First-principles data

HSE03 predicts that rhombohedral Ti<sub>3</sub>MoC<sub>4</sub> (titanium molybdenum carbide) (space group R-3m) has a calculated E<sub>gap</sub> of 0.00 eV. DFT (PBEsol) gives Nb6FePd (space group Pm-3) a lowest q = 0 optical phonon frequency ν<sub>opt</sub> (minus sign if imaginary) of 116.7 1/cm. BLYP+D3(BJ) predicts that rhombohedral Hg<sub>2</sub>Cd<sub>3</sub>Te<sub>5</sub> (mercury cadmium telluride) (space group R3m) (+1% (11-20) biaxial strain) has an average volume per atom of 35.4 Å³/atom. DFT-LDA predicts that tetragonal AgCd<sub>2</sub>InS<sub>4</sub> (silver cadmium indium sulfide) (space group I-42m) has a calculated E<sub>gap</sub> of 0.43 eV. r2SCAN meta-GGA gives tetragonal CsRbNbCl<sub>4</sub>Br<sub>2</sub> (space group I-4m2) (ε_[001] = -1.5%, uniaxial) a unit-cell edge length a of 7.407 Å, a lattice constant c of 10.21 Å, a ρ<sub>calc</sub> of 3.632 g/cm3, a ⟨d<sub>NN</sub>⟩ of 2.730 Å, a shortest Cs nearest-neighbour distance of 3.663 Å and a d<sub>max</sub> from Cs to its first coordination shell of 3.704 Å. HSE06 hybrid DFT predicts that ScSn2TaO6 (space group Fm-3m) has a strong optical absorption onset E<sub>onset</sub> at 10 μm⁻¹ of 3.320 eV, a reflectivity at 589 nm of 21.05 %, a refractive index at 589 nm of 2.696, a k (589 nm) of 0.000, a refractive index at 193 nm of 2.397 and a k (193 nm) of 2.215. rVV10 gives trigonal TiWS<sub>2</sub>Se<sub>2</sub> (space group P-3m1) an average volume per atom of 20.2 Å³/atom. rev-vdW-DF2 gives tetragonal iodine (space group I4/mmm) (remark: doubtful) a mean Fermi velocity ⟨v<sub>F</sub>⟩ of 12.07 10⁵ m/s. HSE12 gives Hf2FeIn (space group P4/mmm) an electronic density of states near the Fermi level (within about 0.2 eV) of 0.295 states/eV per atom, a spin polarization near the Fermi level of 24.67 % and a maximum site-projected spin moment of 2.138 μ_B. HSE06@PBE gives In6GaAlN8 (space group P3m1) (+2.4% biaxial strain in the (0001) plane, other dimensions held) a calculated E<sub>gap</sub> of 1.05 eV. r2SCAN+D3(BJ) gives monoclinic NbMoS<sub>4</sub> (niobium molybdenum sulfide) (space group P2/m) an average of the 6 shortest interatomic distances from the Mo site of 2.428 Å. MACE-MPA-0 (machine-learned potential) predicts that CaPtSe3 (space group P63/mmc) (remark: doubtful: it relaxed to a cell whose proportions differ from the given one's by over 8%) has an average volume per atom of 24.7 Å³/atom. PET-OMat-S (machine-learned potential) gives Fe2WCSn (space group P4/mmm) an average volume per atom of 13.1 Å³/atom. HSE06 hybrid DFT predicts that orthorhombic Mg<sub>2</sub>Hg<sub>2</sub>ZnSe<sub>5</sub> (magnesium mercury zinc selenide) (space group Imm2) has a calculated E<sub>gap</sub> of 1.61 eV. DFT-LDA gives C2H12F6N2Si (space group C2/c) (at 3 GPa) a conduction-band effective mass of 0.96 m_e. rMS-RPBEl gives rhombohedral CAl<sub>4</sub>Cl<sub>6</sub>O (space group R3m) (at a pressure of 1 GPa) (remark: doubtful) a conduction-band effective mass of 1.47 m_e. LDA (VWN) gives tetragonal HfFeNi<sub>6</sub> intermetallic (space group P4/mmm) (ε_[001] = +2%, uniaxial) an electronic density of states near the Fermi level (within about 0.2 eV) of 0.564 states/eV per atom, a spin polarization near the Fermi level of -26.90 % and a maximum site-projected spin moment of 2.938 μ_B. r2SCAN meta-GGA predicts that orthorhombic Ti<sub>2</sub>Cu<sub>3</sub>Ag<sub>3</sub> intermetallic (space group Pmm2) has an electronic density of states near the Fermi level (within about 0.2 eV) of 0.680 states/eV per atom. HSE06 hybrid DFT gives monoclinic Nb<sub>2</sub>TaSiGe<sub>5</sub> (space group C2) (+1.2% (001) biaxial strain) an average volume per atom of 16.0 Å³/atom. HSE06 hybrid DFT predicts that tetragonal Sr<sub>2</sub>RuMnO<sub>6</sub> (strontium ruthenium manganese oxide) (space group P4/mbm) has a calculated E<sub>gap</sub> of 0.00 eV. r2SCAN+D3(BJ) predicts that monoclinic GdInCl<sub>6</sub> (gadolinium indium chloride) (space group C2/c) has a net spin moment of 0.88 μB/atom. MACE-MPA-0 (machine-learned potential) gives trigonal TiSi<sub>3</sub>VC<sub>5</sub> (space group P3m1) a formation energy per atom of -0.15 eV/atom. DFT (PBEsol) gives cubic calcium titanate (space group Pm-3m) an average volume per atom of 11.4 Å³/atom. Measurements on CaTiO3 (Pnma) find a volume of 11.18 Å³/atom (diffraction). DFT (PBEsol) predicts that tetragonal Cs<sub>2</sub>MnF<sub>5</sub> (cesium manganese fluoride) (space group P4/mmm) ((001) plane strained biaxially by +1.5%, remaining dimensions unchanged) (remark: not the ground state) has a net spin moment of 0.50 μB/atom.